With r²SCAN, we obtain for the (111) surface of Mg3InN (Pm-3m) a WF of 4.1 eV. With r²SCAN, we obtain for a (100) slab of zinc oxide (ZnO) (Immm) a WF of 4.7 eV. Measurements on ZnO (P63mc) find a work function of 4.4 eV ((100) face, 100 K, photoemission). With r²SCAN, we obtain for a (31-2) slab of C<sub>5</sub>Sc<sub>2</sub>Ta<sub>3</sub> (C2/m) a WF of 3.8 eV. With r²SCAN, we obtain for a (112) slab of BNiTa (Pnma) (spin-unpolarized) a WF of 4.6 eV.